First-principles data

hexagonal TaNbN2 (P-6m2, hexagonal), on the lattice of TaNbC2
functional: PBE
remark: doubtful
density of electronic states g(E) within roughly 0.2 eV on either side of the Fermi level: 0.084 states/eV per atom

rhombohedral Mg4SeTe3 (R3m, rhombohedral)
functional: PBEsol
volume: 31.5 Å^3/atom

hexagonal AgCuN (P-6m2, hexagonal)
functional: revPBE+D3(BJ)+SOC
density of electronic states g(E) within roughly 0.2 eV on either side of the Fermi level: 0.404 states/eV per atom
mean Fermi velocity ⟨vF⟩: 5.192 10⁵ m/s

tetragonal PbFeCO2 (P4/mmm, tetragonal)
functional: vdW-DF-C09
density of electronic states g(E) within roughly 0.2 eV on either side of the Fermi level: 0.412 states/eV per atom
electron spin polarization in an energy window around EF: -35.82 %
largest on-site spin moment: 1.903 μB

Al2O3 (R3m), +1.2% uniaxial strain along [0001]
functional: rigid-ion Morse (force field)
minimum optical phonon frequency ω_min at the Γ point (imaginary modes negative): 164.7 cm⁻¹

monoclinic Ta3Mo4 (C2/m, monoclinic)
functional: r2SCAN
calculated band gap: 0.00 eV

cubic ScN (Fm-3m, cubic), on the lattice of InN
functional: r2SCAN
Hill shear modulus: 123.9 GPa
isotropic Young's modulus in the Voigt–Reuss–Hill (VRH) scheme: 285.7 GPa
elastic tensor component C11: 247.5 GPa
elastic tensor component C12: 81.96 GPa
elastic tensor component C44: 162.4 GPa

monoclinic Cd3ZnSn2O8 (Pm, monoclinic)
functional: PBE
hole effective mass mh* harmonically averaged over directions: 2.464 mₑ

zinc-blende GaP
functional: GFN1-xTB (tight binding)
remark: without LO-TO splitting
highest phonon wavenumber at q = 0 (without LO–TO splitting): 301 cm⁻¹
observed: highest zone-centre phonon 367.3 cm⁻¹ (zinc blende, 300 K, Raman scattering)

rhombohedral ScSbSe2Te (R3m, rhombohedral)
functional: PBE+D3(BJ)
volume: 26.2 Å^3/atom

cubic ZrPtGe (F-43m, cubic)
functional: PBE
density ρ: 9.987 g/cm3
mean nearest-neighbour (NN) spacing: 2.686 Å
lattice parameter a: 6.203 Å
⟨d⟩ from the Zr site to its 4 NNs: 2.686 Å

CdNi2Cl6, free-standing 2D crystal
functional: PBEsol
net magnetic moment μ: 0.44 μB per atom

rhombohedral KLiNb2O6 (R3, rhombohedral)
functional: HSE06@PBE
calculated band gap: 4.51 eV

BaAl2HfO6 (P4/mmm)
functional: PET-OMat-S (machine-learned potential)
volume: 10.7 Å^3/atom

W2MoCrN4 (Cm), -1.5% biaxial strain in the (100) plane
functional: PBEsol
remark: doubtful
density of electronic states g(E) within roughly 0.2 eV on either side of the Fermi level: 0.561 states/eV per atom

Ge2SbGaTe5 (P3m1), -1.6% biaxial strain in the (0001) plane
functional: LDA
volume: 26.0 Å^3/atom